- CoFe3Pt8 (P2/m): EAM (force field) (remark: not the ground state) mean atomic volume 13.6 Å³ per atom
- Mo2Se3Te (P3m1), P3m1 ordering, 6% unlike pairs: HSE computed VBM–CBM gap 1.02 eV; vs measured: Mo2Se3Te (alloy, P63/mmc): optical gap 1.42 eV (1 layer, photoluminescence peak)
- CuGa2Pt4Re (R-3m): r²SCAN (remark: doubtful) magnetic moment per atom 0.27 μB/atom
- CHf2N (C2/m), C2/m-ordered: r2SCAN+rVV10 average DOS within approximately ±0.4 eV of the Fermi level 0.195 states/eV per atom
- Nb2O6SnSr (P4/mmm): LAK average DOS within approximately ±0.2 eV of the Fermi level 0.344 states/eV per atom
- CoF8Mg3 (Cmmm): MACE-MPA-0 (machine-learned potential) lowest zone-center optical phonon frequency (negative if imaginary) 96.80 1/cm
- eta-AuSn4 (Ccce): PET-OMAD-S (machine-learned potential) E_form -0.11 eV atom⁻¹; vs measured: AuSn4 (phase not stated): formation enthalpy -9.25 kcal/mol (298.15 K)
- O5Ta2 (C2/m), (100) in-plane biaxial strain of +2%: GGA-PBE a-axis length 8.662 Å, lattice parameter b 6.870 Å, unit-cell parameter c 6.067 Å, ρ 5.496 g/cm³, average nearest-neighbour interatomic distance 1.898 Å, min. O–1NN distance 1.871 Å; vs measured: unstrained O5Ta2 (phase not stated): density 8.02 g/cm³
- CoNiSi2 (Pmc21): GGA-PBEsol mean atomic volume 11.6 Å³ per atom
- NbWMoC3 (P-6m2), P-6m2 order with 0% unlike pairs: GGA-PBE ρ 10.45 g/cm³, average nearest-neighbour interatomic distance 2.205 Å, a-axis length 2.960 Å, unit-cell parameter c 17.13 Å
- In2LiRu (Fm-3m), (110) in-plane biaxial strain of +3%: GGA-PBEsol computed VBM–CBM gap 0.00 eV
- Hf3PtS3Se5 (P3m1): LAK electron band mass 0.57 m₀
- In4MgO8Zn (F-43m): GGA-PBEsol (remark: doubtful) hole eff. mass (directional harmonic avg.) 1.610 m₀
- Al9NbTa2 (Fmmm), under uniaxial strain of +1.6% in the [001] direction: PET-OMat-S (machine-learned potential) mean atomic volume 16.2 Å³ per atom
- FeSe (P4/nmm): r2SCAN+rVV10 (remark: doubtful) average DOS within approximately ±0.2 eV of the Fermi level 0.665 states/eV per atom, ⟨vF⟩ 2.707 10⁵ m/s
- Al2NiRu (P4/mmm), (001) in-plane biaxial strain of -0.8%: MACE-MPA-0 (machine-learned potential) (remark: without LO-TO splitting) highest-frequency Γ mode without LO–TO splitting 375 1/cm